La4Al3GaO12 (R-3, rhombohedral) by PBE+D3 (remark: doubtful: it includes the strain energy of another functional's geometry) → E_form -3.16 eV/atom
dhcp aluminum (0001) (P63/mmc, hexagonal), 7.1 Å thick layer by DFT-r2SCAN → theoretical Eg 0.00 eV; vs observed: bulk Al (Fm-3m): band gap 0 eV (a metal, no gap)
LiRuN (P63mc, hexagonal), substitutional Os impurity at the Ru site (Os_Ru), biaxially strained by +1.6% in the ordered crystal's own (0001) plane, 1 out of 8 by revPBE → theoretical width of the largest electronic gap close to EF 0.291 eV, theoretical occupied-unoccupied gap 0.291 eV
TaNbSb2 (0 1 0) (Imm2, orthorhombic), 5.6 Å thick layer by DFT-PBE (remark: doubtful: it includes the strain energy of another functional's geometry) → surface energy σ 1.57 J m⁻²
rutile MgF2 (P42/mnm), neutral H interstitial, 24-atom cell by DFT-PBE (remark: doubtful) → highest spin moment of any atom 0.608 μ_B
strontium hexaboride (1 1 0) (Pm-3m, cubic), 8.8 Å thick layer by DFT-PBEsol → work function 4.92 eV; vs observed: SrB6 (Pm-3m): work function 2.67 eV (thermionic emission)
rutile vanadium dioxide (1 0 0) (P42/mnm, tetragonal), 4.6 Å thick layer by MACE-MPA-0 (machine-learned potential) → surface energy σ 0.83 J m⁻²
MnCoGe (11-20) (P63/mmc, hexagonal), 8.0 Å thick layer by DFT-PBEsol → surface energy σ 1.95 J m⁻²
CaSO4 (F-43m), (110) surface, 9.0 Å film by DFT-r2SCAN (remark: doubtful: it includes the strain energy of another functional's geometry) → surface energy σ 0.43 J m⁻²
Nb3Sb (P42/mmc, tetragonal), neutral C interstitial (C_i), 32-atom supercell at -2.4% equibiaxial strain parallel to (001), Nb-rich growth conditions by DFT-PBE (remark: doubtful: it includes the strain energy of another functional's geometry) → formation energy 3.08 eV
TiCrN2 (P-6, hexagonal) by PET-OMat-S (machine-learned potential) → elastic constant C44 109.3 GPa, maximum phonon frequency at Γ (simulation cell) 657.9 cm-1
AgP2BiSe6 (R-3, rhombohedral), 2D sheet, 3 layers thick by PBE+D3(BJ) → average nearest-neighbor distance ⟨dNN⟩ 2.336 Å, thickness excluding van der Waals radii 16.58 Å, average interlayer distance d 6.500 Å
BiScAl2O6 (R3, rhombohedral), neutral Li interstitial (Li_i), cell size N_atoms = 40 by PBE+rVV10L (remark: doubtful) → total magnetization of the cell 0.314 μ_B, highest spin moment of any atom 0.038 μ_B
SnPtS2Se2 (P3m1, trigonal) by HSE06@PBE → theoretical width of the largest electronic gap close to EF 0.892 eV, theoretical occupied-unoccupied gap 0.892 eV
Y2GeSiO7 (Cm, monoclinic) by DFT-PBEsol → atomic volume 13.5 Å³ per atom
MgZn5O6 (Cm, monoclinic), substitutional Fe impurity at the Zn site (Fe_Zn) (site 3 of 5), x_Fe = 10% by DFT-r2SCAN → a-axis lattice constant 11.83 Å, b lattice parameter 3.257 Å, length of lattice vector c 7.638 Å, mean dopant-site bond length (CN = 4) 1.982 Å, lattice volume change on a per-atom basis 0.582 %
indium (I4/mmm, tetragonal), substitutional Pb impurity (Pb_In), substituted fraction x = 1/27 by DFT-PBEsol → substitution energy 0.02 eV
P2-type sodium cobalt oxide by DFT-PBE → a-axis lattice constant 2.928 Å, length of lattice vector c 10.49 Å, theoretical density 4.858 g/cc, average nearest-neighbor distance ⟨dNN⟩ 2.055 Å, shortest interatomic distance 1.955 Å
D022 vanadium trialuminide by r2SCAN+SOC → density of states within about 0.4 eV of the Fermi energy 0.203 states/eV per atom
silicon, neutral monovacancy (V_Si), cell size N_atoms = 32 by DFT (LDA) → total magnetization of the cell 0.001 μ_B, highest spin moment of any atom 0.000 μ_B
BeGeAs2 (11-20) (P3m1, trigonal), 5.7 Å thick layer by DFT-PBEsol → theoretical Eg 0.00 eV
CoCuAl (1 1 0) (F-43m, cubic), 5.8 Å thick layer by DFT-PBE (remark: doubtful: it includes the strain energy of another functional's geometry) → surface energy σ 1.44 J m⁻²
rubidium germanium chloride (P21/m, monoclinic) by DFT-r2SCAN → atomic volume 31.0 Å³ per atom; vs observed: volume 30.86 Å³/atom (diffraction)
cadmium hafnate (0 0 1) (C2/m, monoclinic), 21.2 Å thick layer by HSE06@PBE → electron affinity (EA) 3.34 eV
indium nitride (1 1 0) (F-43m, cubic), 7.1 Å thick layer by DFT-PBE (remark: doubtful: it includes the strain energy of another functional's geometry) → surface energy σ 1.30 J m⁻²
B2 PdAl (Pm-3m), (110) surface, 8.7 Å film by LDA (VWN) → density of states within about 0.2 eV of the Fermi energy 0.409 states/eV per atom
InSb3Te6 (Pm, monoclinic), 2D sheet, layer number N = 1 by DFT (LDA) (remark: doubtful) → electron affinity (EA) 4.67 eV
TiMo3C2N2 (P-3m1, trigonal), substitutional Ge impurity at the C site (Ge_C), substituted fraction x = 1/8 by DFT-PBEsol → density of states within about 0.4 eV of the Fermi energy 0.358 states/eV per atom
yttrium chloride (C2/m, monoclinic), 2D sheet, 2 layers thick by rSCAN (remark: doubtful) → CBM effective mass 1.42 mₑ
W4S3O5 (Cm, monoclinic), 2D sheet, 2 layers thick by PBE+D3(BJ) → orientationally averaged effective hole mass (harmonic average) 0.760 mₑ
MgAg2 (Cmcm), (001) surface, 11.9 Å film by PW91 (remark: doubtful: it includes the strain energy of another functional's geometry) → surface energy σ 0.71 J m⁻²
tetragonal strontium carbide (I4/mmm, tetragonal) by HSE06@PBE → theoretical Eg 2.91 eV